Calculated properties

When unstrained TiC (Fm-3m) is measured, the volume is 10.13 Å³/atom (diffraction).
Q: What does PET-OMat-S (machine-learned potential) give for rock-salt TiC in Fm-3m (-1.6% biaxial strain in the (001) plane)?
A: The volume is 10.0 A^3/atom.

Q: What does PET-OMAD-S (machine-learned potential) give for CuNiAl2 in Fm-3m?
A: The volume is 12.2 A^3/atom.

Q: What does MS2 give for SnGeSe4 in I-4?
A: The volume is 30.5 A^3/atom.

In the lab, BN (F-43m) at ambient pressure shows a volume of 5.91 Å³/atom (diffraction).
Task: estimate the GGA-PBEsol result for BN in F-43m (at 8 GPa).
Answer: volume 5.8 A^3/atom